Simulation summary

r2SCAN predicts that SSiSn (No. 129) has a V/N of 21 Å³ per atom.
PBEsol predicts that K3SbS4 (I-43m) has a V/N of 28 Å³ per atom. Measurements on K3SbS4 (Cmc21) find a volume of 29.12 Å³/atom (diffraction).